Experimentally, GeO2 (rutile-type, P42/mnm) has a highest zone-centre phonon of 873 cm⁻¹ (300 K, micro-Raman spectroscopy). When alpha-PbO2-type GeO2 (Pbcn) is calculated with DFT-HSE06 (remark: without LO-TO splitting), the ω_max(Γ) is 834 cm^-1.
We ran PBEsol+U on Mg₄FeO₅ (I4/m, #87) (remark: without LO-TO splitting) and found that its ω_max(Γ) is 517 cm^-1.
We ran r²SCAN+U on GaVO₄ (gallium vanadate) (Cmcm, #63) (remark: without LO-TO splitting) and found that its ω_max(Γ) is 962 cm^-1.
When WO₃ (tungsten trioxide) (P6₃/m, #176) is calculated with r²SCAN+U (remark: without LO-TO splitting), the ω_max(Γ) is 1052 cm^-1.
When Hg8Mo3O13 (P-1) is calculated with r²SCAN+rVV10 (remark: without LO-TO splitting), the ω_max(Γ) is 894 cm^-1.
When GdB₃O₆ (gadolinium metaborate) (P1̄, #2) is calculated with DFT-r2SCAN (remark: without LO-TO splitting), the ω_max(Γ) is 1533 cm^-1.
When Li₂BeF₄ (FLiBe) (Cmcm, #63) is calculated with DFT-r2SCAN (remark: without LO-TO splitting), the ω_max(Γ) is 917 cm^-1.
We ran r²SCANh on GaTa3N6 (Cmc21) (remark: without LO-TO splitting) and found that its ω_max(Γ) is 844 cm^-1.